First-principles data

compound & space group & case & method & result & expt. \\
\hline
CuHfSiAs & P4/nmm & - & DFT-r2SCAN & lattice parameter a 3.619 Å; c 9.672 Å; mass density 9.045 g/cm3; mean nearest-neighbour distance 2.579 Å; min. Cu–1NN distance 2.508 Å; first-shell Cu bond distance (max.) 2.559 Å & a = 3.634, c = 9.601 Å \\
BaNiCu2 & R3m & +1% biaxial strain in the (0001) plane & DFT-r2SCAN & lattice parameter a 4.243 Å; c 16.05 Å; mass density 6.431 g/cm3; mean nearest-neighbour distance 2.571 Å; min. Ba–1NN distance 2.899 Å; first-shell Ba bond distance (max.) 2.951 Å & - \\
N-niobium pentoxide & C2/m & (001) plane strained biaxially by -2.4% & DFT-HSE06 & lattice parameter a 27.96 Å; cell length b 3.694 Å; c 17.66 Å; mass density 4.682 g/cm3; mean nearest-neighbour distance 1.833 Å; min. O–1NN distance 1.732 Å & unstrained Nb2O5 (phase not stated): density 4.568 g/cm³ (single crystal, specific gravity, crystals from hydrosulphate fusion) \\
C$_{13}$H$_6$F$_3$I$_2$N & P2$_1$2$_1$2$_1$ & pressurized to 2 GPa & HSE06+D3 & lattice parameter a 3.955 Å; cell length b 13.64 Å; c 22.61 Å; mass density 2.653 g/cm3; mean nearest-neighbour distance 1.281 Å; min. I–1NN distance 2.059 Å & C13H6F3I2N (P212121): a = 4.229, b = 14.112, c = 23.312 Å (120 K, diffraction, on the paper's own axes) \\
antifluorite magnesium germanide & Fm$\bar{3}$m & - & DFT-HSE06 & lattice parameter a 6.374 Å; mass density 3.109 g/cm3; mean nearest-neighbour distance 2.760 Å; min. Mg–1NN distance 2.760 Å; first-shell Mg bond distance (max.) 2.760 Å & a = 6.356 Å (CaF2 type, X-ray powder diffraction), density 3.09 g/cm³ (298 K) \\
VHfSe$_3$Te & Pm & FM state & rev-vdW-DF2 & lattice parameter a 6.252 Å; cell length b 3.607 Å; c 12.60 Å; mass density 6.946 g/cm3; mean nearest-neighbour distance 2.592 Å; conventional-cell β 90.02 deg & - \\
NiCoSi$_4$ & Pmmn & (100) plane strained biaxially by +3% & DFT-r2SCAN & lattice parameter a 3.678 Å; cell length b 5.504 Å; c 7.762 Å; mass density 4.860 g/cm3; mean nearest-neighbour distance 2.318 Å; min. Co–1NN distance 2.317 Å & - \\
PbSi5Ge6 & P3m1 & at 1 GPa & DFT-r2SCAN & lattice parameter a 3.958 Å; c 19.89 Å; mass density 4.822 g/cm3; mean nearest-neighbour distance 2.419 Å; min. Ge–1NN distance 2.381 Å; first-shell Ge bond distance (max.) 2.610 Å & - \\
NbYSe$_4$ & C2/c & - & DFT-r2SCAN & lattice parameter a 8.159 Å; cell length b 14.15 Å; c 6.439 Å; mass density 5.531 g/cm3; mean nearest-neighbour distance 2.577 Å; conventional-cell β 126.5 deg & - \\
Ge2PN3 & P21 & - & DFT-r2SCAN & lattice parameter a 4.577 Å; cell length b 5.903 Å; c 5.426 Å; mass density 4.944 g/cm3; mean nearest-neighbour distance 1.667 Å; conventional-cell β 90.48 deg & - \\
C$_{22}$H$_{18}$O$_2$ & P$\bar{1}$ & pressurized to 0.5 GPa & rVV10 & lattice parameter a 8.032 Å; cell length b 9.323 Å; c 10.29 Å; mass density 1.432 g/cm3; mean nearest-neighbour distance 1.147 Å; min. C–1NN distance 1.086 Å & C22H18O2 (P-1): a = 8.128, b = 9.465, c = 10.758 Å (single crystal, 100 K, single-crystal X-ray diffraction, on the paper's own axes) \\
CuAl$_2$ & P$\bar{3}$m1 & - & DFT-r2SCAN & lattice parameter a 2.750 Å; c 13.11 Å; mass density 4.547 g/cm3; mean nearest-neighbour distance 2.617 Å & CuAl2 (I4/mcm): density 4.35 g/cm³ \\